DFT results

- WFePtNi in P4mm, no. 99: PET-OMat-S (machine-learned potential) average volume per atom 14 A^3/atom
- NiAs-type MoN in P63/mmc: LDA unit-cell parameter a 2.817 Å, lattice constant c 5.624 Å, volumetric mass density 9.451 g/cm³, mean nearest-neighbour distance 2.150 Å; vs measured: MoN (hexagonal): density 9.18 g/cm³ (theoretical density)
- InGaSbAs in P3m1: PET-MAD-S 1.6 (machine-learned potential) average volume per atom 29 A^3/atom
- ordered Hf<sub>0.75</sub>Ti<sub>0.25</sub>O<sub>2</sub> in P-4m2, no. 115: HSE06 calculated bandgap energy 3.9 eV
- ordered Si<sub>0.5</sub>Ge<sub>0.5</sub> in P6<sub>3</sub>mc, no. 186, -4.5% equibiaxial strain in (0001): PET-OMat-S (machine-learned potential) softest optical mode frequency at q = 0 (negative if unstable) 51.20 cm^-1
- GdNiGa2Al2 in Cmcm: PBE+U largest local magnetic moment (spin contribution) 6.920 Bohr magnetons
- sulfur in P3<sub>2</sub>21, no. 154: PBE+D3(BJ) (remark: doubtful) unit-cell parameter a 4.269 Å
- ytterbium titanate in Fd-3m, no. 227, +4.5% biaxial strain in (001), no Poisson relaxation: PBEsol (remark: without LO-TO splitting) highest-frequency Γ mode without LO–TO splitting 725 cm^-1
- lead iron tantalate in Pmm2, no. 25: PBE (remark: not the ground state) density of states N(E) averaged over approximately E<sub>F</sub> ± 0.2 eV 0.200 states/eV per atom, DOS spin polarization near E<sub>F</sub> -62.21 %, largest local magnetic moment (spin contribution) 3.920 Bohr magnetons; vs measured: Pb2FeTaO6 (alloy, R3m): ordered moment 3.08 μB (for Fe, 10 K, neutron powder diffraction)
- calcium peroxide in I4/mmm, no. 139: r2SCAN directionally averaged hole effective mass (harmonic mean) 2.023 m₀
- NiAg<sub>2</sub>In in P3m1, no. 156: PBEsol density of states N(E) averaged over approximately E<sub>F</sub> ± 0.2 eV 0.531 states/eV per atom, mean Fermi velocity ⟨v<sub>F</sub>⟩ 5.470 10⁵ m/s
- Ca<sub>2</sub>MgPdHg in Imm2, no. 44: LDA (remark: doubtful: it includes the strain energy of another functional's geometry) E<sub>form</sub> -0.6 eV per atom
- ordered W<sub>0.5</sub>Mo<sub>0.5</sub>O<sub>3</sub> in P4/mmm, no. 123, under an applied pressure of 5 GPa: SevenNet-l3i5 (machine-learned potential) average volume per atom 14 A^3/atom
- Al<sub>2</sub>NP in P3m1, no. 156, +0.5% equibiaxial strain in (0001): LDA average volume per atom 15 A^3/atom
- hcp ruthenium: GFN1-xTB (tight binding) softest optical mode frequency at q = 0 (negative if unstable) 157.8 cm^-1
- SrNi<sub>2</sub>Ge<sub>2</sub> in I4/mmm, no. 139, uniaxial [001] strain of +3%: LDA density of states N(E) averaged over approximately E<sub>F</sub> ± 0.2 eV 0.645 states/eV per atom, total energy per atom referenced to zero strain 3.018 meV atom⁻¹, uniaxial stress σ (positive in tension) 1.913 GPa
- NaBa3N in P63/mmc: PBEsol (remark: doubtful) density of states N(E) averaged over approximately E<sub>F</sub> ± 0.2 eV 0.759 states/eV per atom
- Ga4P2AsSb in Cm: GFN1-xTB (tight binding) average volume per atom 24 A^3/atom
- Li<sub>4</sub>Ga<sub>4</sub>SSe<sub>7</sub> in P3m1, no. 156: r2SCAN+D3(BJ) average volume per atom 23 A^3/atom
- TiCo in Pm-3m: vdW-DF-cx density of states N(E) averaged over approximately E<sub>F</sub> ± 0.2 eV 1.349 states/eV per atom, mean Fermi velocity ⟨v<sub>F</sub>⟩ 3.155 10⁵ m/s, DOS spin polarization near E<sub>F</sub> -2.75 %, largest local magnetic moment (spin contribution) 0.164 Bohr magnetons
- MoNbN2 in P3m1, at 10 GPa: PBEsol density of states N(E) averaged over approximately E<sub>F</sub> ± 0.4 eV 0.404 states/eV per atom
- InGa<sub>2</sub>As<sub>2</sub>Sb in P3m1, no. 156, uniaxial [1-100] strain of +1.2%: PBE+D3(BJ) calculated bandgap energy 0.0 eV
- ScGaO<sub>3</sub> in Pm-3m, no. 221: PBEsol volumetric mass density 5.154 g/cm³, mean nearest-neighbour distance 2.026 Å, unit-cell parameter a 3.742 Å, average distance from the Sc site to its 12 nearest neighbors 2.646 Å
- Pb2RuSnO6 in I4/m, tetragonal: PBEsol E<sub>form</sub> -1.2 eV per atom
- NbWMo<sub>2</sub> in Pm, no. 6, -1.5% equibiaxial strain in (001): PET-OMAD-S (machine-learned potential) average volume per atom 16 A^3/atom
- Fe<sub>2</sub>Co<sub>3</sub>Ni<sub>3</sub> in R-3m, no. 166: PBEsol (remark: doubtful: it includes the strain energy of another functional's geometry) E<sub>form</sub> 0.1 eV per atom
- W2MoGeSi5 in Cm: PBE average volume per atom 14 A^3/atom
- ScZnInO4 in R3m, +1.5% biaxial strain in the (11-20) plane: MACE-MPA-0 (machine-learned potential) total energy per atom referenced to zero strain 3.584 meV atom⁻¹, average in-plane stress (tensile positive) 2.933 GPa
- CdI2-type hafnium diselenide: optB88-vdW softest optical mode frequency at q = 0 (negative if unstable) 92.22 cm^-1
- YBaCuFeO<sub>5</sub> in P4mm, no. 99, -2.4% equibiaxial strain in (001): PBEsol unit-cell parameter a 3.763 Å, lattice constant c 7.796 Å, volumetric mass density 6.402 g/cm³, mean nearest-neighbour distance 2.031 Å, minimum first-shell distance around O 1.846 Å, longest O–neighbour distance in the first coordination sphere 1.935 Å; vs measured: unstrained YBaCuFeO5 (P4mm): a = 3.871, c = 7.663 Å (powder XRD)
- beta-germanium nitride in P6<sub>3</sub>/m, no. 176, relaxed from P63/m: revTPSS average volume per atom 13 A^3/atom
- ordered W<sub>0.8</sub>Mo<sub>0.2</sub>N in P-6m2, no. 187, +1% equibiaxial strain in (0001): LAK average volume per atom 11 A^3/atom